DFT results

| Crystal | Symmetry | System | expt. | Theory | Remark | Result |
|---|---|---|---|---|---|---|
| AlPtSc | #62 | (100)-oriented surface | - | r2SCAN meta-GGA | - | E<sub>surf</sub> 1.60 J/m2 |
| Mo<sub>2</sub>MgO<sub>4</sub> | #227 | - | - | r2SCANh | - | calculated smallest direct band-gap energy E<sub>g</sub>,dir 2.49 eV; crystal density 5.70 g/cm³; energy relative to competing phases 119 meV per atom |
| FeGe<sub>8</sub>As<sub>7</sub>Te<sub>20</sub> | #8 | - | - | r2SCAN+rVV10 | - | crystal density 6.28 g/cm³; energy relative to competing phases 41 meV per atom; cohesive energy per atom 3.03 eV atom⁻¹ |
| zinc blende cadmium sulfide | #216 | S self-interstitial (S<sub>i</sub>) | - | r2SCAN meta-GGA | - | binding energy of an extra sulfur atom to the host lattice -1.56 eV; partial atomic volume of a single added S atom 23.2 Å³; M<sub>tot</sub>(host cell + one S atom) − M<sub>tot</sub>(host cell) 0.00 μB |
| V<sub>15</sub>AsP<sub>64</sub> | #5 | - | - | r2SCAN meta-GGA | the magnetic order is undecided | largest local moment 1.70 μB; saturation magnetization 0.02 T; Fermi-level spin polarization magnitude 27 % |
| CsIOF4 | Pnma | Ba on Cs's site | - | the study of a defect in HSE06 (with r2SCAN's lattice and size correction) | - | acceptor transition level of the defect above the valence band maximum (HSE06) 4.30 eV; HSE06 depth of the defect's deepest level from the nearer band edge 2.48 eV; HSE06 donor transition level of the dopant below the conduction-band minimum 2.48 eV |
| Al<sub>5</sub>ZnHf<sub>2</sub> | #55 | - | - | r2SCAN meta-GGA | - | volume per atom 16.5 Å^3/atom |
| HfAu<sub>3</sub>Te<sub>4</sub> | #215 | - | - | r2SCAN meta-GGA | - | ΔE<sub>f</sub> -0.39 eV atom⁻¹ |
| L12 Fe<sub>3</sub>Ge | - | - | Fe3Ge (P63/mmc): volume = 12.21 Å³/atom (diffraction) | r2SCAN meta-GGA | - | volume per atom 12.3 Å^3/atom |
| Ga<sub>7</sub>ScN<sub>8</sub> | #8 | (001)-oriented surface | - | the study of adsorption in HSE06 (starting from r2SCAN's structures) | - | E<sub>ads</sub> of CO (HSE06) -1.09 eV |
| K<sub>4</sub>As<sub>2</sub>Se<sub>5</sub> | #8 | - | - | r2SCAN meta-GGA | - | bulk modulus B 11 GPa |
| Ti<sub>2</sub>ErNaO<sub>6</sub> | #26 | - | - | r2SCAN meta-GGA | 4f moments left out | total magnetic moment per atom 0.00 μB/atom |